Simulation summary

rhombohedral CrSnS₂ [R3̄m] by PBEsol (remark: not the ground state) → elastic stiffness constant C12 49.04 GPa, elastic stiffness constant C13 40.07 GPa, elastic stiffness constant C33 170.8 GPa, elastic stiffness constant C44 9.72 GPa, max. atomic spin moment m_s 2.592 Bohr magnetons, Poisson's ratio (Voigt–Reuss–Hill average) 0.361
tetragonal Co₂PtNi [I4/mmm], -1% biaxial strain in the (100) plane by PBEsol → near-Fermi-level density of states (DOS, window half-width ≈ 0.2 eV) 1.094 states/eV per atom, mean Fermi speed 3.052 10⁵ m/s, spin polarisation in the vicinity of the Fermi level -68.73 %, max. atomic spin moment m_s 1.758 Bohr magnetons, E_strain 2.315 meV per atom, mean in-plane stress σ_∥ (positive = tensile) -3.233 GPa
triclinic Bi₂Sb₄O₈S [P1̄] by LDA → ΔH_f -1.17 eV/atom
tetragonal CoSn₂ [I4/mcm], +2.4% uniaxial strain along [100] by r²SCAN → near-Fermi-level density of states (DOS, window half-width ≈ 0.2 eV) 0.440 states/eV per atom, E_strain 6.219 meV per atom, longitudinal stress in uniaxial tension (+) or compression (−) 4.561 GPa
triclinic SICl [P1] by rVV10 (remark: doubtful: it relaxed to a cell whose proportions differ from the given one's by over 8%; without LO-TO splitting) → highest optical phonon frequency at Γ 426 1/cm
tetragonal Ta₂CO [P4/mmm] by r²SCAN → ΔH_f -0.91 eV/atom
cubic ZrNbF₆ [Fm3̄m] by PBEsol → compression modulus 102 GPa
tetragonal ordered In₀.₂Al₀.₈P₀.₂Sb₀.₈ [I4̄] by PET-MAD-S 1.6 (machine-learned potential) (remark: without LO-TO splitting) → highest optical phonon frequency at Γ 376 1/cm
tetragonal Ba₄PbO₅ [I4] by GW (G0W0@HSE06) → calculated band gap 3.76 eV
stannite-type Cu₂HgSnTe₄ by r²SCAN → lowest q = 0 optical phonon frequency ν_opt (minus sign if imaginary) 36.21 1/cm, lattice thermal conductivity in the c direction at 300 K 2.099 W m-1 K-1; vs lab value: thermal conductivity = 1.1 W/(m K) (295 K, less the electrons' part, lattice part)
rhombohedral InB₃N₃As [R3m] by PET-OMAD-S (machine-learned potential) (remark: without LO-TO splitting) → highest optical phonon frequency at Γ 1215 1/cm
tetragonal ordered BeSn₀.₅Si₀.₅As₂ [I4̄], +0.8% biaxial strain in the (110) plane by PET-OMat-S (machine-learned potential) → lowest q = 0 optical phonon frequency ν_opt (minus sign if imaginary) 92.50 1/cm
tetragonal Ti₂NbSi₂ [P4/mbm], -1.5% uniaxial strain along [110] by HSE12s+SOC → near-Fermi-level density of states (DOS, window half-width ≈ 0.2 eV) 0.359 states/eV per atom, E_strain 3.149 meV per atom, longitudinal stress in uniaxial tension (+) or compression (−) -4.423 GPa
cubic Ba₂CaH₆ [Fm3̄m] by optB88-vdW → lowest q = 0 optical phonon frequency ν_opt (minus sign if imaginary) -274.1 1/cm
monoclinic In₂Ga₅N₄As₃ [Cm] by OFR2 → cell volume per atom 16.6 Å³/atom
hexagonal ScNb₂Zn₆ [P6/mmm] by r²SCAN → ΔH_f -0.18 eV/atom